tetragonal PdSe (P4<sub>2</sub>/mbc, No. 135) / revPBE+D3 / lattice constant a 11.586 Å / lattice parameter c 6.951 Å [experiment: a = 11.565, c = 6.998 Å]
monoclinic Pb<sub>3</sub>BiV<sub>3</sub>O<sub>12</sub> (Cc, No. 9) / revPBE+D3 / lattice constant a 10.811 Å / b-axis lattice constant 15.284 Å / lattice parameter c 9.355 Å / β 125.29 degrees
wurtzite BeO (P6<sub>3</sub>mc, No. 186) / vdW-DF2 / elastic tensor component C<sub>33</sub> 463 GPa / elastic tensor component C<sub>44</sub> 141 GPa / elastic tensor component C<sub>66</sub> 163 GPa [experiment: C33 = 494 GPa (bromellite, 298 K), C44 = 147.7 GPa (single crystal, 300 K), C66 = 152 GPa (single crystal)]
monoclinic K<sub>2</sub>EuSiSe<sub>5</sub> (P2<sub>1</sub>/c, No. 14) / HSE06 hybrid DFT / computed smallest valence-to-conduction band separation at the same k-point 2.26 eV [experiment: band gap = 2.0 eV (monoclinic)]
MoF5 (C2/m) / DFT (PBEsol) (remark: it relaxed far from the starting structure) / spin moment of molybdenum 0.41 μB
scheelite-type BaMoO4 (I41/a) / RPBE (remark: the highest of several in any direction) / Γ-point LO phonon wavenumber 867 cm-1
rhombohedral Ba<sub>3</sub>Cr<sub>2</sub>O<sub>8</sub> (R-3m, No. 166) / HSEsol / mean atomic volume 15.1 Å^3/atom [experiment: volume = 15.68 Å³/atom (296 K, diffraction)]
cubic BAs (F-43m), on the r2SCAN structure / G₀W₀@PBE / computed smallest valence-to-conduction band separation at the same k-point 4.16 eV [experiment: smallest direct gap = 4.12 eV (298 K, ellipsometry)]
α-Cr / B3LYP / K<sub>0</sub> 89 GPa [experiment: bulk modulus = 160.2 GPa]
cubic BaZrO<sub>3</sub> (Pm-3m, No. 221) / B3LYP (remark: of the electrons alone, at long wavelengths) / n 2.05 / Δn 0.000
t-ZrO<sub>2</sub> / RPBE / lattice constant a 3.645 Å / lattice parameter c 5.373 Å [experiment: a = 5.11 Å (tetragonal, face-centred fluorite-type cell)]
tetragonal V<sub>5</sub>Si<sub>3</sub> / BEEF-vdW, with its ensemble's spread / heat of formation -0.58 eV/atom [experiment: formation enthalpy = -115 kcal/mol, or -0.623 eV/atom (tetragonal, 298 K)]
pyrochlore Y<sub>2</sub>Ti<sub>2</sub>O<sub>7</sub> (Fd-3m, No. 227) / LAK / mean atomic volume 12.0 Å^3/atom [experiment: volume = 11.70 Å³/atom (293 K, diffraction)]
hexagonal Lu<sub>5</sub>Si<sub>3</sub> (P6<sub>3</sub>/mcm, No. 193) / rev-vdW-DF2 / mean atomic volume 22.1 Å^3/atom [experiment: volume = 22.35 Å³/atom (diffraction)]
K3SmAs2S8 (C2/c, no. 15) / HSE06+D3 (remark: 4f levels left out) / computed smallest valence-to-conduction band separation at the same k-point 2.91 eV [experiment: band gap = 2.2 eV (UV/vis/NIR spectroscopy)]
C14 YOs2 (P63/mmc) / B3LYP / lattice constant a 5.298 Å / lattice parameter c 9.064 Å [experiment: a = 5.307, c = 8.786 Å (MgZn2 type (C14))]